Simulation summary

## copper nickel chloride CuNiCl4 in No. 65, same cell size and shape as CuFeCl4
revPBE results
density of states within about 0.2 eV of the Fermi energy: 0.476 states/eV per atom
electron spin polarization in an energy window around E_F: 89.73 %
maximum local spin moment: 1.223 Bohr magnetons

## LiAl3 in P63/mmc, on the lattice of LiZn3
revPBE results
remark: doubtful
density of states within about 0.2 eV of the Fermi energy: 0.337 states/eV per atom

## lanthanum iron oxide LaFeO3 in No. 167, at 4 GPa
PBEsol results
volume: 10.9 Å3/atom
experimental value: LaFeO3 (Pnma) at ambient pressure: volume = 12.10 Å³/atom (50 K, diffraction)

## intermetallic Cu2PtNiAl4 in No. 123
MACE-MPA-0 (machine-learned potential) results
remark: without LO-TO splitting
highest-frequency Γ mode without LO–TO splitting: 333 cm^-1

## ThCr2Si2-type BaRh2As2 in No. 139, -1% strain applied along the [100] axis
PET-MAD-S 1.6 (machine-learned potential) results
energy difference ΔE with respect to the unstrained lattice: 0.848 meV per atom
σ_uniaxial (tensile > 0): -1.207 GPa

## sodium molybdenum oxide NaMoO2 in No. 166
PBEsol results
density of states within about 0.2 eV of the Fermi energy: 0.261 states/eV per atom
mean Fermi velocity ⟨v_F⟩: 6.359 10⁵ m/s

## trigonal Te, +2% strain applied along the [1-100] axis
LDA (VWN) results
remark: doubtful: the gap is so narrow that the bands may be crossed or inverted
calculated direct band gap: 0.032 eV
experimental value: unstrained Te (hexagonal, P3121): band gap = 0.33 eV

## indium vanadium oxide InVO4 in No. 65
PBE results
average electron effective mass: 0.82 m_e

## tin zinc oxide SnZnO2 in No. 187
MACE-MPA-0 (machine-learned potential) results
remark: doubtful: the cell is unstable against strain in DFT
elastic stiffness constant C11: 108.2 GPa
elastic stiffness constant C12: 140.9 GPa
elastic stiffness constant C13: 76.85 GPa
elastic stiffness constant C33: 107.3 GPa
elastic stiffness constant C44: 8.14 GPa

## intermetallic Ag6ZnSn in No. 25, at 10 GPa
r2SCAN results
density of states within about 0.2 eV of the Fermi energy: 0.301 states/eV per atom

## Cd3HgS3Se in No. 156
BLYP results
calculated E_gap: 0.00 eV

## intermetallic ZrTi5 in No. 187, +2% strain applied along the [11-20] axis
PBEsol results
volume: 17.8 Å3/atom

## chromium titanium tantalum carbide CrTi2TaC4 in No. 65, -2% strain applied along the [001] axis
PBE results
unit-cell edge length a: 6.114 Å
unit-cell parameter b: 8.659 Å
unit cell dimension c: 3.011 Å
crystal density: 7.847 g/cm3
average nearest-neighbor distance ⟨d_NN⟩: 2.133 Å
shortest Cr–X distance (X in the first shell): 2.104 Å

## calcium zirconium oxide Ca6ZrO8 in No. 225
SevenNet-0 (machine-learned potential) results
polycrystalline longitudinal sound velocity: 7.192 km s⁻¹
transverse wave speed c_T in a polycrystalline solid: 4.156 km s⁻¹
Debye temperature from elastic constants: 558.0 K

## GeBiGaTe4 in No. 119
PET-OMat-S (machine-learned potential) results
remark: without LO-TO splitting
highest-frequency Γ mode without LO–TO splitting: 184 cm^-1

## alpha-quartz SiO2 in No. 154
r2SCAN results
enthalpy of formation: -3.02 eV/atom
experimental value: formation enthalpy = -911 kJ/mol (α quartz, 298.15 K)

## wurtzite MgO in No. 186
PBEsol results
elastic stiffness constant C33: 105.0 GPa
elastic stiffness constant C44: 61.56 GPa
isotropic Poisson ratio (VRH): 0.339
polycrystalline longitudinal sound velocity: 7.715 km s⁻¹
transverse wave speed c_T in a polycrystalline solid: 3.811 km s⁻¹
Debye temperature from elastic constants: 558.9 K
experimental value: MgO (Fm-3m): longitudinal speed of sound = 9.71 km/s (Voigt-Reuss-Hill average of measured elastic constants), Debye temperature = 946 K (calorimetric, low-temperature limit); MgO (cubic, Fm-3m): Poisson's ratio = 0.18; MgO (rock salt, Fm-3m): transverse speed of sound = 6.051 km/s (298 K, Hill average of single-crystal elastic constants, ultrasonic pulse)

## lanthanum zinc zirconium oxide La2ZnZrO6 in No. 225
MACE-MPA-0 (machine-learned potential) results
lowest zone-center optical phonon frequency (negative if imaginary): -274.4 cm^-1

## Nb2AsP in No. 44
PBE+SOC results
remark: doubtful
density of states within about 0.2 eV of the Fermi energy: 0.170 states/eV per atom

## GaIn2BP4 in No. 6, +4.5% shear deformation between [010] and [001]
PBE results
remark: doubtful: the gap is so narrow that the bands may be inverted
harmonic average of the effective mass of holes over crystal directions: 0.212 m_e

## orthorhombic BaF2
PBEsol results
crystal density: 5.561 g/cm3
average nearest-neighbor distance ⟨d_NN⟩: 2.606 Å
unit-cell edge length a: 6.643 Å
unit-cell parameter b: 4.013 Å
unit cell dimension c: 7.856 Å
average distance from the F site to its first coordination shell: 2.881 Å
experimental value: density = 5.409 g/cm³ (orthorhombic)

## zirconium tin sulfide ZrSn4S10 in No. 164
LDA results
average electron effective mass: 0.54 m_e

## GeSi2 in No. 12, under biaxial strain of -4.5% in the (001) plane, other dimensions fixed
PBEsol results
avg. in-plane stress (+ = tension): -11.99 GPa

## Hf3Si3N8 in No. 6
PBEsol results
volume: 13.3 Å3/atom

## SnGeO4 in No. 31, +2% strain along the [100] axis, no transverse cell relaxation
mBJ results
harmonic average of the effective mass of holes over crystal directions: 1.888 m_e

## titanium tungsten carbide TiWC2 in No. 25
MACE-MPA-0 (machine-learned potential) results
Hill-averaged shear modulus G_H: 135.4 GPa
VRH Young's modulus: 358.5 GPa
isotropic Poisson ratio (VRH): 0.324
polycrystalline longitudinal sound velocity: 7.158 km s⁻¹
transverse wave speed c_T in a polycrystalline solid: 3.653 km s⁻¹
Debye temperature from elastic constants: 557.1 K

## manganese sulfide MnS in No. 166, -0.8% strain applied along the [0001] axis
WC results
volume: 16.2 Å3/atom
experimental value: unstrained MnS (F-43m): volume = 21.95 Å³/atom (diffraction)

## cobalt ruthenium oxide Co2RuO4 in No. 74, -2% strain applied along the [010] axis
PBE results
unit-cell edge length a: 5.588 Å
unit-cell parameter b: 5.838 Å
unit cell dimension c: 8.688 Å
crystal density: 6.631 g/cm3
average nearest-neighbor distance ⟨d_NN⟩: 1.954 Å
shortest Co–X distance (X in the first shell): 1.937 Å

## YZn2 in Fd-3m
PBEsol results
crystal density: 6.654 g/cm3
average nearest-neighbor distance ⟨d_NN⟩: 2.841 Å
unit-cell edge length a: 7.597 Å
mean distance d_avg of the 16 nearest atoms from the Y site: 3.185 Å

## Al2PAs in No. 8, under biaxial strain of +1.6% in the (001) plane, other dimensions fixed
HSE06@PBE results
calculated direct band gap: 2.501 eV

## Cd5HgS6 in P3m1, +3.38% shear strain between [0001] and [11-20]
r2SCAN results
average nearest-neighbor distance ⟨d_NN⟩: 2.548 Å
shortest S–X distance (X in the first shell): 2.544 Å
longest S bond length in the first coordination shell: 2.573 Å

## rock-salt GeS in Fm-3m
PBEsol results
volume: 18.9 Å3/atom
experimental value: GeS (Pnma): volume = 20.48 Å³/atom (diffraction)